DFT results

CsCl-type rubidium bromide | SevenNet-l3i5+D3(BJ) (machine-learned potential) (remark: without LO-TO splitting) | ω_max(Γ) 75 cm-1; vs measured: RbBr (Fm-3m): highest zone-centre phonon = 88 cm⁻¹ (film, far-infrared transmission)
Hf₂TiN₃ (hafnium titanium nitride) (P3̄m1, no. 164), -3% biaxial strain in the (0001) plane | PBE | mean density of states in a window of roughly ±0.2 eV centred on EF 0.325 states/eV per atom
Co₆TiSiGe₅ (P6mm, no. 183) | PBE | calculated band gap 0.00 eV
Ti₃GeO₈ (Cm, no. 8), +1.5% biaxial strain in the (100) plane | GFN1-xTB (tight binding) (remark: doubtful: it relaxed to a cell whose proportions differ from the given one's by over 8%) | me* 1.74 m_0